Computed values

Crystal & Symmetry & Theory & Calculated band gap Eg [eV] & experiment \\
\hline
SrCa2F6 & No. 164 & r2SCAN meta-GGA & 7.74 & - \\
Ru11HIO47 & No. 1 & HSE06 hybrid DFT & 2.21 & - \\
spinel Cd2SiO4 & - & r2SCAN+rVV10 & 1.87 & - \\
HfZnGa2 & No. 139 & r2SCAN meta-GGA & 0.00 & - \\
Ge5Si & No. 36 & r2SCAN meta-GGA & 0.32 & - \\
Cu2MgAl3PS5 & No. 160 & HSE06 hybrid DFT & 0.00 & - \\
Mg11PdW12O48 & No. 3 & r2SCANh & 2.62 & - \\
trirutile Bi2MgO6 & - & HSE06 hybrid DFT & 1.04 & band gap = 1.8 eV (approximate, n-type conducting) \\
LiAcMo6Se6S2 & No. 1 & HSE06 hybrid DFT & 1.44 & - \\
KInTe2 & P-4m2 & HSE06 hybrid DFT & 1.31 & - \\
MgCd2Se3 & No. 44 & HSE06 hybrid DFT & 2.16 & - \\
W10Ge10Si9 & Amm2 & r2SCAN meta-GGA & 0.00 & - \\
chalcopyrite ZnSiAs2 & - & DD-r2SCANH with spin-orbit coupling & 1.77 & band gap = 1.7 eV (chalcopyrite, 300 K, direct) \\
Cs2HgTe & Fm-3m & HSE06 hybrid DFT & 2.44 & - \\
GaHfN2 & P3m1 & r2SCAN meta-GGA & 0.00 & - \\
β-MgCl2 & No. 164 & HSE06 hybrid DFT & 6.99 & MgCl2 (R-3m): band gap = 7.5 eV (estimated from Cl K X-ray emission and absorption spectra) \\